First-principles data

- SrPtAs, (11-20) film, about 11 Å thick (on the ordered crystal's own axes), with Na for the outermost Sr: DFT (PBEsol) density of states within about 0.2 eV of the Fermi level 0.545 states/eV per atom
- (110)-oriented Ti3CuZn2 surface (P4/mmm, no. 123), 3.9 Å thick film: r²SCAN+D3(BJ) density of states within about 0.2 eV of the Fermi level 1.865 states/eV per atom
- AuAl (P4/nmm), (001) surface, 10.5 Å film: TASK (remark: doubtful) density of states within about 0.2 eV of the Fermi level 0.216 states/eV per atom
- (11-20)-oriented YSc2Pd4Zn surface (R-3m, no. 166), 9.1 Å thick film: r2SCAN meta-GGA density of states within about 0.2 eV of the Fermi level 0.594 states/eV per atom
- (311)-oriented L12 Ni3Fe surface (Pm-3m, no. 221), 6.3 Å thick film: r2SCAN meta-GGA density of states within about 0.2 eV of the Fermi level 0.710 states/eV per atom, spin polarisation near the Fermi level -59.39 %, largest spin moment on one atom 3.296 μB
- RuCo2Ni (P-6m2), (11-20) surface, 6.4 Å film: DFT (PBEsol) density of states within about 0.2 eV of the Fermi level 1.459 states/eV per atom, spin polarisation near the Fermi level -43.28 %, largest spin moment on one atom 1.814 μB
- SrNbIr (P4/nmm, no. 129): r2SCAN meta-GGA density of states within about 0.2 eV of the Fermi level 0.745 states/eV per atom
- (010)-oriented Mg8Au3Sn2 surface (Cmmm, no. 65), 20.5 Å thick film: optB88-vdW density of states within about 0.2 eV of the Fermi level 0.413 states/eV per atom
- Co3Al2B2 (Cmmm), (100) surface, 7.3 Å film: BEEF-vdW density of states within about 0.2 eV of the Fermi level 0.696 states/eV per atom, spin polarisation near the Fermi level -18.59 %, largest spin moment on one atom 1.208 μB
- Zr2TaGe2 (P4/mbm, no. 127): DFT (PBEsol) density of states within about 0.2 eV of the Fermi level 0.432 states/eV per atom
- (100)-oriented IrAl3 surface (P42/mnm, no. 136), 16.3 Å thick film: HSE06 hybrid DFT density of states within about 0.2 eV of the Fermi level 0.267 states/eV per atom
- (111)-oriented L12 NbRh3 surface, 8.9 Å thick film: DFT (PBEsol) density of states within about 0.2 eV of the Fermi level 1.035 states/eV per atom
- Ni2Al2Se5 (P-3m1, no. 164): r2SCAN meta-GGA (remark: not the ground state; doubtful) density of states within about 0.2 eV of the Fermi level 0.384 states/eV per atom
- HfRhGe (P-62m, no. 189): MS-B86bl density of states within about 0.2 eV of the Fermi level 0.624 states/eV per atom
- (10-10)-oriented Au2Cu surface (P-62m, no. 189), 6.5 Å thick film: r²SCAN+D3(BJ) density of states within about 0.2 eV of the Fermi level 0.317 states/eV per atom
- V4Al5 (I4/mmm), (001) surface, 5.3 Å film: r2SCAN meta-GGA density of states within about 0.2 eV of the Fermi level 0.907 states/eV per atom
- Y3AuZn2 (P-3m1, no. 164): vdW-DF3-opt2 density of states within about 0.2 eV of the Fermi level 0.838 states/eV per atom
- MnNi3 (I4/mmm, no. 139): r2SCAN meta-GGA (remark: not the ground state) density of states within about 0.2 eV of the Fermi level 0.889 states/eV per atom, mean Fermi velocity 2.543 10⁵ m/s, spin polarisation near the Fermi level -62.64 %, largest spin moment on one atom 3.493 μB; vs measured: MnNi3 (phase not stated): ordered moment 3.2 μB (for Mn, ordered alloy, approximate, neutron diffraction and magnetization)
- (100)-oriented Sc3CAs surface (Cmcm, no. 63), 7.1 Å thick film: HSE06 hybrid DFT density of states within about 0.2 eV of the Fermi level 0.379 states/eV per atom
- (101)-oriented CaSc4Zn5 surface (P4/mmm, no. 123), 6.6 Å thick film: HISS density of states within about 0.2 eV of the Fermi level 0.599 states/eV per atom
- palladium(IV) fluoride (Cmce, no. 64), two-dimensional structure, 1-layer: MS1 density of states within about 0.2 eV of the Fermi level 0.403 states/eV per atom
- Nb4AgSnC2 (P-6m2), (11-20) surface, 7.9 Å film: DFT (PBEsol) density of states within about 0.2 eV of the Fermi level 0.658 states/eV per atom
- Zr2VCo3 (P63/mmc), (10-10) surface, 13.0 Å film: HSE06 hybrid DFT density of states within about 0.2 eV of the Fermi level 0.600 states/eV per atom
- Ti2MoGe2 (P4/mbm), (101) surface, 12.3 Å film: r2SCAN meta-GGA density of states within about 0.2 eV of the Fermi level 0.588 states/eV per atom
- (101)-oriented CrRu5Si4 surface (P4/mmm, no. 123), 8.5 Å thick film: DFT (PBEsol) (remark: not the ground state) density of states within about 0.2 eV of the Fermi level 0.578 states/eV per atom, largest spin moment on one atom 1.335 μB
- AgAl, (100) slab, ~9 Å thick ({110} of the parent cubic lattice), outermost Al replaced by In: vdW-DF2 (remark: doubtful) density of states within about 0.2 eV of the Fermi level 0.372 states/eV per atom
- CdO (Fm-3m), (001) surface, 21.2 Å film: SOGGA density of states within about 0.2 eV of the Fermi level 0.230 states/eV per atom
- TiCo2Sn (P4/mmm, no. 123): r2SCAN meta-GGA density of states within about 0.2 eV of the Fermi level 0.190 states/eV per atom, mean Fermi velocity 5.500 10⁵ m/s, spin polarisation near the Fermi level 83.00 %, largest spin moment on one atom 1.227 μB; vs measured: TiCo2Sn (Fm-3m): ordered moment 1.03 μB (for Co, Moment per Co)
- (110)-oriented Pd2Ag2Al surface (I4/mmm, no. 139), 8.2 Å thick film: r2SCAN meta-GGA (remark: doubtful) density of states within about 0.2 eV of the Fermi level 0.254 states/eV per atom
- WCrO4 (Cmmm, no. 65): HSE06 hybrid DFT (remark: not the ground state) density of states within about 0.2 eV of the Fermi level 0.082 states/eV per atom, spin polarisation near the Fermi level 22.55 %, largest spin moment on one atom 2.615 μB
- (110)-oriented Zr4Zn3Al surface (P4/mmm, no. 123), 6.5 Å thick film: DFT-LDA density of states within about 0.2 eV of the Fermi level 1.116 states/eV per atom
- MgAu2AgAl2 (P-3m1), (11-20) surface, 9.0 Å film: N12 (remark: doubtful) density of states within about 0.2 eV of the Fermi level 0.385 states/eV per atom